First-principles data

With PBE, we obtain for Cs4IrPtF12 (P-3m1) a cell parameter a of 6.349 Å, a cell length c of 10.50 Å, a crystal density of 5.196 g/cm3 and a mean nearest-neighbor separation of 2.246 Å. Calculations on orthorhombic TiNbSi4 (#22) (-1.5% isotropic strain within the (001) plane) with PBEsol yield a cell parameter a of 4.706 Å, a lattice parameter b of 8.121 Å, a cell length c of 8.632 Å, a crystal density of 5.097 g/cm3, a mean nearest-neighbor separation of 2.535 Å and a d_min(Ti–first shell) of 2.560 Å. Calculations on tetragonal Cu2TlTe2 (#139) (at p = 2 GPa) with PBE yield a cell parameter a of 3.960 Å, a cell length c of 15.33 Å, a crystal density of 8.107 g/cm3, a mean nearest-neighbor separation of 2.800 Å, a d_min(Tl–first shell) of 3.506 Å and a longest Tl–X distance (X = first-shell neighbor) of 4.314 Å. In experiments on Cu2TlTe2 (I4/mmm) at ambient pressure, c = 15.21 Å (single crystal, single-crystal X-ray diffraction). With PBEsol, we obtain for tetragonal SrCuNiAs2 (#119) (+0.75% isotropic strain within the (110) plane) a cell parameter a of 4.135 Å, a cell length c of 10.40 Å, a crystal density of 6.718 g/cm3, a mean nearest-neighbor separation of 2.565 Å, a d_min(Ni–first shell) of 2.403 Å and a longest Ni–X distance (X = first-shell neighbor) of 2.403 Å. Calculations on Hf2Sn2SeS7 (P1) with PBEsol yield a cell parameter a of 5.932 Å, a lattice parameter b of 6.367 Å, a cell length c of 6.427 Å, a crystal density of 6.146 g/cm3, a mean nearest-neighbor separation of 2.547 Å and a d_min(S–first shell) of 2.505 Å. Calculations on tetragonal Fe2CoB (#82) with PBE yield a cell parameter a of 8.503 Å and a cell length c of 4.229 Å. Calculations on rhombohedral Li3Ni3AgO8 (#166) (at p = 5 GPa) with PBEsol yield a cell parameter a of 5.786 Å, a cell length c of 13.76 Å, a crystal density of 5.406 g/cm3, a mean nearest-neighbor separation of 1.938 Å, a d_min(Ag–first shell) of 2.089 Å and a longest Ag–X distance (X = first-shell neighbor) of 2.089 Å. With PBEsol, we obtain for HgZnS2 (P3m1) (-2.4% biaxial strain in the (0001) plane) a cell parameter a of 3.853 Å, a cell length c of 6.697 Å, a crystal density of 6.364 g/cm3, a mean nearest-neighbor separation of 2.357 Å, a d_min(S–first shell) of 2.298 Å and a longest S–X distance (X = first-shell neighbor) of 2.513 Å. Calculations on monoclinic HfPtS2Se2 (#6) (-1% [010] uniaxial strain) with PBE+D3(BJ) yield a cell parameter a of 5.811 Å, a lattice parameter b of 3.613 Å, a cell length c of 5.960 Å, a crystal density of 7.905 g/cm3, a mean nearest-neighbor separation of 2.475 Å and a d_min(Hf–first shell) of 2.483 Å. Calculations on trigonal ordered In0.5Ga0.5P (#156) (+1.2% isotropic strain within the (0001) plane) with PBEsol yield a cell parameter a of 4.034 Å, a cell length c of 6.558 Å, a crystal density of 4.429 g/cm3, a mean nearest-neighbor separation of 2.416 Å, a d_min(P–first shell) of 2.361 Å and a longest P–X distance (X = first-shell neighbor) of 2.549 Å. Calculations on W6Ir5Pt (Pmm2) (at 5 GPa) with r²SCAN yield a cell parameter a of 2.751 Å, a lattice parameter b of 13.35 Å, a cell length c of 4.834 Å, a crystal density of 21.13 g/cm3, a mean nearest-neighbor separation of 2.711 Å and a d_min(Ir–first shell) of 2.687 Å. Calculations on orthorhombic MgBi2O5 (#63) (at p = 9 GPa) with PBEsol yield a cell parameter a of 4.195 Å, a lattice parameter b of 10.39 Å, a cell length c of 10.53 Å, a crystal density of 7.559 g/cm3, a mean nearest-neighbor separation of 2.073 Å and a d_min(O–first shell) of 1.971 Å. Calculations on Co3Ni2Si10 (Immm) (+1% biaxial strain in the (001) plane) with r²SCAN yield a cell parameter a of 3.801 Å, a lattice parameter b of 5.381 Å, a cell length c of 18.71 Å, a crystal density of 4.989 g/cm3, a mean nearest-neighbor separation of 2.289 Å and a d_min(Ni–first shell) of 2.323 Å. With r²SCAN, we obtain for YSc5N6 (Pmmm) a cell parameter a of 3.233 Å, a lattice parameter b of 4.591 Å, a cell length c of 9.721 Å, a crystal density of 4.578 g/cm3, a mean nearest-neighbor separation of 2.260 Å and a d_min(N–first shell) of 2.240 Å. Calculations on tetragonal Fe2Co5Ni (#123) (+2% [001] uniaxial strain) with PBEsol yield a cell parameter a of 2.429 Å, a cell length c of 14.42 Å, a crystal density of 9.078 g/cm3, a mean nearest-neighbor separation of 2.429 Å, a d_min(Ni–first shell) of 2.429 Å and a longest Ni–X distance (X = first-shell neighbor) of 2.469 Å. Calculations on orthorhombic HfVSe4 (#65) with PBEsol yield a cell parameter a of 8.648 Å, a lattice parameter b of 8.767 Å, a cell length c of 3.610 Å, a crystal density of 6.617 g/cm3, a mean nearest-neighbor separation of 2.497 Å and a d_min(Hf–first shell) of 2.583 Å. With PBEsol, we obtain for monoclinic Hf2Nb3CN4 (#8) a cell parameter a of 10.45 Å, a lattice parameter b of 3.137 Å, a cell length c of 7.680 Å, a crystal density of 10.63 g/cm3, a mean nearest-neighbor separation of 2.179 Å and a β (conventional cell) of 119.1 deg. With PBEsol, we obtain for tetragonal GeBiSbS4 (#119) a cell parameter a of 5.483 Å, a cell length c of 10.76 Å, a crystal density of 5.458 g/cm3 and a mean nearest-neighbor separation of 2.705 Å. Calculations on tetragonal SmCr4Ge2 (#140) with PBE yield a cell parameter a of 7.837 Å and a cell length c of 7.471 Å. With PBEsol, we obtain for monoclinic ordered Sn0.25Si0.75O2 (#5) a cell parameter a of 7.174 Å, a lattice parameter b of 7.130 Å, a cell length c of 7.210 Å, a crystal density of 2.980 g/cm3, a mean nearest-neighbor separation of 1.660 Å and a β (conventional cell) of 90.32 deg. With PBEsol, we obtain for a sheet of In2SeS (+2% uniaxial strain in its plane, at right angles to a shortest lattice vector) a cell parameter a of 3.899 Å, a lattice parameter b of 6.918 Å, a mean nearest-neighbor separation of 2.558 Å, a thickness d from the bottommost to the topmost atom of 5.385 Å, a d_min(Se–first shell) of 2.633 Å and a longest Se–X distance (X = first-shell neighbor) of 2.649 Å. Calculations on In4Ga2As3Sb3 (Amm2) (at 4.5 GPa) with PBEsol yield a cell parameter a of 15.90 Å, a lattice parameter b of 5.522 Å, a cell length c of 6.042 Å, a crystal density of 7.444 g/cm3, a mean nearest-neighbor separation of 2.722 Å and a d_min(Sb–first shell) of 2.683 Å. With PBEsol, we obtain for tetragonal Sr2NbSnO6 (#123) (at p = 2.5 GPa) a cell parameter a of 5.711 Å, a cell length c of 4.022 Å, a crystal density of 6.112 g/cm3, a mean nearest-neighbor separation of 2.178 Å and an avg. NN distance at the Nb site (6 neighbors) of 2.010 Å. Calculations on Eu2ZnGe2O7 (P-421m) with PBE+U yield a cell parameter a of 8.260 Å and a cell length c of 5.408 Å. Calculations on tetragonal Tl2In2IClBr2 (#99) (-1.2% [110] uniaxial strain) with PBE yield a cell parameter a of 5.744 Å, a cell length c of 8.515 Å, a crystal density of 5.677 g/cm3, a mean nearest-neighbor separation of 3.264 Å, a d_min(Br–first shell) of 3.226 Å and a longest Br–X distance (X = first-shell neighbor) of 4.361 Å. Calculations on tetragonal RbCaMn4Sb4 (#123) with PBE yield a cell parameter a of 4.226 Å and a cell length c of 14.67 Å. With LDA, we obtain for orthorhombic Hg2Cd2SeSTe2 (#25) (-0.5% isotropic strain within the (001) plane) a cell parameter a of 4.360 Å, a lattice parameter b of 17.47 Å, a cell length c of 6.199 Å, a crystal density of 6.981 g/cm3, a mean nearest-neighbor separation of 2.625 Å and a d_min(Hg–first shell) of 2.579 Å. With PBE, we obtain for rhombohedral HfCrCSi (#160) (at p = 6 GPa) a cell parameter a of 3.091 Å, a cell length c of 18.66 Å, a crystal density of 8.731 g/cm3 and a mean nearest-neighbor separation of 2.188 Å. With PBEsol, we obtain for 27R-silicon carbide a cell parameter a of 3.078 Å, a cell length c of 67.99 Å, a crystal density of 3.223 g/cm3, a mean nearest-neighbor separation of 1.885 Å, a d_min(C–first shell) of 1.883 Å and a longest C–X distance (X = first-shell neighbor) of 1.894 Å. In the lab, it shows a = 3.073, c = 67.86 Å (27R) and a density of 3.21 g/cm³ (27R). With PBE, we obtain for tetragonal ErMn4Sn2 (#140) a cell parameter a of 7.875 Å and a cell length c of 7.848 Å. Calculations on Na2FeInF7 (Imma) with PBE+U yield a cell parameter a of 7.559 Å, a lattice parameter b of 10.89 Å and a cell length c of 7.807 Å. With r²SCAN, we obtain for TaVO5 (P21/m) a cell parameter a of 3.916 Å, a lattice parameter b of 3.722 Å, a cell length c of 12.40 Å, a crystal density of 5.731 g/cm3, a mean nearest-neighbor separation of 1.796 Å and a β (conventional cell) of 90.08 deg.